Computed values

When O substituting for N (next to 6 Ta) in TaWN2 [Pmm2] (1 in 12) is calculated with DFT (PBE), the DOS within ~0.4 eV of E_F is 0.438 states/eV per atom.

When In at the Mg position (site 1 of 2) in ordered MgSn0.5Ge0.5O3 [R3, rhombohedral] (1-in-8 replacement) is calculated with DFT (PBEsol), the unit cell dimension a is 5.187 Å, the unit-cell parameter c is 13.78 Å, the mean distance between the dopant and its 6 nearest neighbours is 2.166 Å and the volumetric strain based on volume per atom is 3.194 %.

When a two-dimensional structure of S3SeSnV [P21/m, monoclinic] (1 layer thick) is calculated with DFT-LDA, the magnetic moment is 0.07 μB per atom.

We ran DFT (PBEsol) on a neutral Cl vacancy defect in cesium nickel chloride [P63/mmc, hexagonal] (30-atom host supercell) and found that its calculated largest energy gap near the Fermi level is 0.326 eV and its calculated E_LUMO − E_HOMO is 0.232 eV. Measurements on undoped CsNiCl3 (P63/mmc) find an optical gap of 3.51 eV (powder, diffuse reflectance).

When vanadium dioxide(B) is calculated with DFT (PBE), the mean bond length at the V site for 5-fold coordination is 1.900 Å.

We ran r2SCAN meta-GGA on a (110)-oriented surface of FeMnV2 [P4/mmm, tetragonal] (film thickness 8.0 Å) (remark: doubtful) and found that its DOS within ~0.2 eV of E_F is 0.857 states/eV per atom.

When a (110)-oriented surface of ordered Ba0.75Sr0.25 [Fm-3m, cubic] (film thickness 3.4 Å) is calculated with rSCAN (remark: doubtful: it includes the strain energy of another functional's geometry), the E_surf is 0.38 J m-2.

We ran rigid-ion Morse (force field) on ordered ZnSn0.5Ge0.5O3 [R3, rhombohedral] and found that its modulus of rigidity (Hill average) is 72.12 GPa, its VRH Young's modulus is 188.9 GPa, its highest zone-center phonon frequency of the computed cell is 808.7 cm⁻¹, its mixing enthalpy with respect to R-3 ZnSnO3 and R-3 ZnGeO3 is 9.396 meV per atom, its Voigt-Reuss-Hill Poisson ratio ν_VRH is 0.310 and its polycrystalline P-wave velocity is 6.274 km s⁻¹.

When a two-dimensional structure of CuO2Sn [P4mm, tetragonal] (2 layers thick) is calculated with DFT-LDA (remark: doubtful), the DOS within ~0.2 eV of E_F is 0.404 states/eV per atom.

We ran HSE06@PBE on a (111)-oriented surface of vacancy-ordered double perovskite cesium platinum iodide (film thickness 6.5 Å) and found that its ionization potential (IP) is 6.08 eV.

We ran MEAM (force field) on B2 CoTi [Pm-3m] and found that its volume per atom is 12.5 Å³ per atom.

We ran SCAN on C2NbZr [R-3m, rhombohedral] and found that its DOS within ~0.4 eV of E_F is 0.298 states/eV per atom.